formula  symmetry  observed  method  result
C9H9CuNO2S  #2  -  r²SCAN+rVV10  magnetic moment 0.00 μB/atom
BaPtGe  #62  -  DFT (r2SCAN)  electrons per atom (filled shells, Ba 5p) 6.0; band centre from the Fermi level (filled shells, Ba 5p) -13.82 eV; electrons per atom (filled shells, Pt 5d) 9.1; band centre from the Fermi level (filled shells, Pt 5d) -3.38 eV; electrons per atom (filled shells, Ge 4s) 1.7; band centre from the Fermi level (filled shells, Ge 4s) -8.35 eV
Sc2HfP  #63  -  DFT (r2SCAN)  electrons per atom (filled shells, Sc 3d) 1.9; band centre from the Fermi level (filled shells, Sc 3d) -1.45 eV; electrons per atom (filled shells, Hf 5d) 3.1; band centre from the Fermi level (filled shells, Hf 5d) -1.47 eV; electrons per atom (filled shells, P 3p) 3.9; band centre from the Fermi level (filled shells, P 3p) -3.86 eV
Zn6GaAl12  R-3  -  DFT (r2SCAN)  formation energy 0.05 eV/atom
Gd3RhAl3Ge2  #189  -  DFT (r2SCAN)  volume 20.1 Å³/atom
CuBeAsO4  I-4  -  DFT (r2SCAN)  electron density of states mass 0.44 m_e; effective density of conduction states at 300 K 7.4e+18 per cm³; distance to the next conduction band 3.42 eV; hole mass 7.8 m_e; hole density of states mass 17 m_e; effective density of valence states at 300 K 1.7e+21 per cm³
SrRu4P3  P4/mmm  -  DFT (r2SCAN)  field gradient Vzz (Sr) -5.01 ×10²¹ V/m²; field gradient's asymmetry (Sr) 0.00; quadrupole coupling size (Sr) 36.9 MHz; highest NQR line (Sr) 6.15 MHz; field gradient Vzz (Ru) 4.04 ×10²¹ V/m²; field gradient's asymmetry (Ru) 0.17
La2CrO6  #15  band gap 2.39 eV (powder, diffuse reflectance absorption edge)  hybrid DFT (HSE06)  calculated band gap 3.30 eV
ordered ZnGa0.5Al0.5  #51  -  DFT (r2SCAN)  bulk modulus 82 GPa
SrIrZn2Ga  #123  -  DFT (r2SCAN)  resistivity times mean free path along worst axis 34.9 ×10⁻¹⁶ Ω m²
NaTlCaBr6  P-31c  -  r²SCAN+rVV10  calculated least direct gap with spin-orbit coupling 1.84 eV
Y2Cu6Ga  #164  -  DFT (r2SCAN)  volume 15.8 Å³/atom